zinc-blende silicon carbide, -1.5% equibiaxial strain in (111) by PET-OMAD-S (machine-learned potential) -> V/N 10 A^3/atom; vs experiment: unstrained SiC (F-43m): volume = 10.35 Å³/atom (diffraction)
Mg2GeSiN4 [Pc], +1.5% shear deformation between [100] and [010] by r2SCAN -> avg. NN distance rNN 1.838 Å, shortest Ge–neighbor distance in the first coordination shell 1.842 Å, longest center-to-vertex distance in the Ge coordination polyhedron 1.874 Å
PtSe [Fm-3m], keeping the PdSe lattice by PBEsol -> B0 160 GPa
Mn2PtNi [Pmmm] by LDA (remark: doubtful) -> lowest q = 0 optical phonon frequency ν_opt (minus sign if imaginary) 122.4 1/cm
C5Si3 [P3m1] by PBEsol -> crystal density 3.287 g cm⁻³, avg. NN distance rNN 1.707 Å, unit-cell edge length a 2.676 Å, c lattice constant 11.75 Å, average C-site bond length (4 nearest neighbors) 1.684 Å
Y2TaNbO8 [Immm] by MACE-MPA-0 (machine-learned potential) -> V/N 14 A^3/atom
Ti2TaRu3 [P4/mmm] by LDA -> density of electronic states g(E) within roughly 0.2 eV on either side of the Fermi level 0.526 states/eV per atom
Sr3Hf2SnO9 [P-3m1], +1.6% biaxial strain in (0001), no Poisson relaxation by PBEsol -> computed direct band gap 4.187 eV
Ir4GeSi [R-3m] by PET-OMat-S (machine-learned potential) -> B0 232 GPa
willemite-II silicon nitride by HSE06@PBE -> computed VBM–CBM gap 5.5 eV; vs experiment: Si3N4 (amorphous): band gap = 5.0 eV (stoichiometric)
La4Bi3 [I-43d] by vdW-DF-cx (remark: doubtful: it includes the strain energy of another functional's geometry) -> formation energy from the elements -0.9 eV atom⁻¹
Ga2B3N4P [Imm2] by PET-OMat-S+D3(BJ) (machine-learned potential) (remark: without LO-TO splitting) -> top zone-centre optical mode 972 1/cm
low quartz (silica), at 1.5 gigapascals by GW (G0W0@PBE) -> computed VBM–CBM gap 9.1 eV; vs experiment: SiO2 (quartz, P3121) at ambient pressure: band gap = 9.0 eV (approximate)
LaH2F [P6/mmm], +2% [11-20] uniaxial strain by GW (G0W0@PBE) -> computed VBM–CBM gap 3.6 eV
ZnTe [F-43m], +2.25% biaxial strain in the (001) plane by PBEsol (remark: doubtful) -> total (electronic + ionic) dielectric constant 12; vs experiment: unstrained ZnTe (F-43m): static permittivity = 10.1 (300 K)
SnGeO2 [P4/nmm], +3% equibiaxial strain in (001) by rev-vdW-DF2 -> V/N 17 A^3/atom